Calculated properties

rhombohedral Cd2GdKPt5 [R-3m] by r2SCAN → K_0 126 GPa
monoclinic Rb2Te5 [C2/m] by r2SCAN → K_0 15 GPa
orthorhombic Mn2NiSi6 [Cmmm], non-spin-polarized by PBE → K_0 168 GPa
orthorhombic B2Co2Hf [Fddd] by r2SCAN → K_0 228 GPa
rhombohedral GdLiTe2 [R-3m] by r2SCAN → K_0 33 GPa
tetragonal CoHfN [P4/nmm] by r2SCAN → K_0 239 GPa
Na2SiS3 [Cc] by r2SCAN+rVV10 → K_0 32 GPa
monoclinic As4K3SnTa [P21] by r2SCAN → K_0 14 GPa
DyMg8 [P-3m1] by PBE → K_0 35 GPa
orthorhombic Al3EuGaNi [Cmcm] by r2SCAN → K_0 79 GPa
orthorhombic potassium triiodide (KI3) [Pnma] by r2SCAN+rVV10 → K_0 13 GPa
hexagonal CuOs9 [P-6m2] by PBE → K_0 349 GPa
rock-salt CaS [Fm-3m] by r2SCAN → K_0 61 GPa [measured: bulk modulus = 64 GPa (high-pressure equation of state)]
orthorhombic EuGe2Sr [Amm2] by r2SCAN → K_0 45 GPa
monoclinic hafnium carbodiimide (Hf(CN2)2) [P2/m] by r2SCAN+rVV10 → K_0 58 GPa
monoclinic Sb2Sr [P21/m] by r2SCAN+rVV10 → K_0 37 GPa